| Formula | Space group | Functional | Volume per atom [Å³ per atom] | expt. |
|---|---|---|---|---|
| strontium magnesium fluoride | Cmc2$_1$, no. 36 | DFT (PBEsol) | 13.3 | SrMgF4 (P21): volume 13.20 Å³/atom (150 K, diffraction) |
| Tl$_3$CsF$_4$ | R3m, no. 160 | r2SCAN meta-GGA | 24.6 | - |